{"compound": "Be6BPO4N4", "space_group": "Pmn21", "method": "r²SCAN+rVV10", "volume [Å^3/atom]": 7.0}
{"compound": "Hf3HgC2", "space_group": "P63/mmc", "method": "DFT (r2SCAN)", "volume [Å^3/atom]": 15.7}
{"compound": "Hg3Te2Br2", "space_group": "I213", "method": "r²SCAN+rVV10", "volume [Å^3/atom]": 31.3, "measured": "volume = 31.01 Å³/atom (diffraction)"}
{"compound": "Ge2TeI2", "space_group": "R-3m", "method": "rev-vdW-DF2", "volume [Å^3/atom]": 32.1}